Simulation summary

When trigonal VNbCN in P3m1 (+1.5% biaxial strain in the (0001) plane) is calculated with LDA, the N(E) within ~0.2 eV of EF is 0.563 states/eV per atom and the Fermi-surface average of vF is 3.412 10⁵ m/s.
We ran PBEsol on Co6PdNi in Pm (-3% biaxial strain in the (001) plane) and found that its N(E) within ~0.2 eV of EF is 1.075 states/eV per atom, its DOS spin polarization near EF is -71.64 %, its largest on-site spin moment is 1.645 μ_B and its average in-plane stress (σxx + σyy)/2 (tensile > 0) is -17.76 GPa.
When hexagonal WPF in P-6m2 is calculated with LDA, the N(E) within ~0.2 eV of EF is 0.855 states/eV per atom.
We ran PBE+D3(BJ) on trigonal vanadium(IV) sulfide in P-3m1 (on the lattice of HfS2) and found that its N(E) within ~0.2 eV of EF is 0.927 states/eV per atom, its Fermi-surface average of vF is 1.394 10⁵ m/s, its DOS spin polarization near EF is 89.73 % and its largest on-site spin moment is 1.219 μ_B.
When tetragonal CdPbTe2 in P4/mmm (at 4 GPa) is calculated with WC, the N(E) within ~0.2 eV of EF is 0.237 states/eV per atom and the Fermi-surface average of vF is 5.259 10⁵ m/s.
We ran revTPSS on monoclinic ZrPdSe4 in P2/m (on the lattice of ZrPdTe4) (remark: doubtful) and found that its N(E) within ~0.2 eV of EF is 0.225 states/eV per atom.
When hexagonal tantalum(IV) telluride in P63/mmc is calculated with LDA, the N(E) within ~0.2 eV of EF is 0.921 states/eV per atom.
We ran RPBE on a sheet of ZrSnS2Se2 (-1% biaxial strain in its plane) and found that its N(E) within ~0.2 eV of EF is 0.143 states/eV per atom.
We ran PBE+D3(BJ) on PtMoSe2Te2 in P3m1 and found that its N(E) within ~0.2 eV of EF is 0.469 states/eV per atom, its isotropic shear modulus μ (Hill approximation) is 27.19 GPa, its E_VRH is 68.28 GPa, its single-crystal elastic constant C11 is 104.3 GPa, its single-crystal elastic constant C12 is 30.40 GPa and its single-crystal elastic constant C13 is 26.96 GPa.
When NaCl-type tungsten mononitride is calculated with r²SCAN, the N(E) within ~0.2 eV of EF is 0.647 states/eV per atom, the Fermi-surface average of vF is 8.204 10⁵ m/s and the energy relative to wurtzite is 447.5 meV per atom.
When cubic MnZn3 in Pm-3m is calculated with PBEsol (remark: not the ground state), the N(E) within ~0.2 eV of EF is 0.537 states/eV per atom, the Fermi-surface average of vF is 4.759 10⁵ m/s, the DOS spin polarization near EF is -10.12 %, the isotropic shear modulus μ (Hill approximation) is 61.24 GPa, the E_VRH is 153.4 GPa and the single-crystal elastic constant C11 is 155.4 GPa.
When hexagonal nickel monoselenide in P63/mmc is calculated with LAK, the N(E) within ~0.2 eV of EF is 0.589 states/eV per atom and the Fermi-surface average of vF is 4.316 10⁵ m/s.
When rhombohedral AuGaTe2 in R3m is calculated with PBE, the N(E) within ~0.2 eV of EF is 0.271 states/eV per atom, the isotropic shear modulus μ (Hill approximation) is 11.80 GPa, the E_VRH is 32.48 GPa, the single-crystal elastic constant C11 is 65.11 GPa, the single-crystal elastic constant C12 is 46.10 GPa and the single-crystal elastic constant C13 is 27.12 GPa.
We ran LDA (VWN) on trigonal SnGeSe4 in P-3m1 (remark: doubtful) and found that its N(E) within ~0.2 eV of EF is 0.238 states/eV per atom.
We ran PBE on orthorhombic CoPtPdNi in Cmmm (+1% uniaxial strain along [001]) and found that its N(E) within ~0.2 eV of EF is 1.270 states/eV per atom, its DOS spin polarization near EF is -62.49 %, its largest on-site spin moment is 1.948 μ_B, its E(ε) − E(0) is 1.125 meV per atom and its stress along the uniaxial loading direction (positive for tension) is 2.486 GPa.
We ran AM05 on monoclinic PdAuSn6Bi2 in C2 (on the lattice of NiAuSn6Bi2) and found that its N(E) within ~0.2 eV of EF is 0.431 states/eV per atom.
We ran r²SCAN on monoclinic Zr2TiPtSi4 in Pm (+2% biaxial strain in the (001) plane, other dimensions held) and found that its N(E) within ~0.2 eV of EF is 0.480 states/eV per atom, its E(ε) − E(0) is 12.50 meV per atom and its average in-plane stress (σxx + σyy)/2 (tensile > 0) is 5.694 GPa.
We ran PBE on rhombohedral iron palladium in R-3m (-2% biaxial strain in the (10-10) plane) and found that its N(E) within ~0.2 eV of EF is 0.946 states/eV per atom, its Fermi-surface average of vF is 3.627 10⁵ m/s, its DOS spin polarization near EF is -71.42 %, its largest on-site spin moment is 2.990 μ_B, its E(ε) − E(0) is 10.07 meV per atom and its average in-plane stress (σxx + σyy)/2 (tensile > 0) is -5.827 GPa. Measurements on unstrained FePd (CuAuI type, P4/mmm) find an ordered moment of 2.85 μB (for Fe).
When tetragonal Sr2WO4 in I4/mmm (at 6 GPa) is calculated with PBE, the N(E) within ~0.2 eV of EF is 0.315 states/eV per atom.
We ran LDA on rhombohedral Cd2SeTe in R-3m and found that its N(E) within ~0.2 eV of EF is 0.299 states/eV per atom and its Fermi-surface average of vF is 5.017 10⁵ m/s.
We ran vdW-DF-C09 on rhombohedral NiPt in R-3m and found that its N(E) within ~0.2 eV of EF is 1.575 states/eV per atom, its Fermi-surface average of vF is 3.156 10⁵ m/s, its DOS spin polarization near EF is -66.94 % and its largest on-site spin moment is 0.783 μ_B. Measurements on Ni0.5Pt0.5 (alloy, Fm-3m) find an ordered moment of 0.28 μB (for Ni, magnetic diffuse neutron scattering).
When tetragonal Sr2Mn2O5 in P4/mmm (no spin) is calculated with PBEsol, the N(E) within ~0.2 eV of EF is 0.840 states/eV per atom and the ΔE vs. FM start is 872.7 meV per Mn atom.
We ran PBEsol on trigonal Ti2Se in P-3m1 (remark: doubtful) and found that its N(E) within ~0.2 eV of EF is 0.443 states/eV per atom.
When tetragonal CoPd3Ni2Si3 in I-4m2 (at 12 GPa) is calculated with AM05, the N(E) within ~0.2 eV of EF is 0.621 states/eV per atom.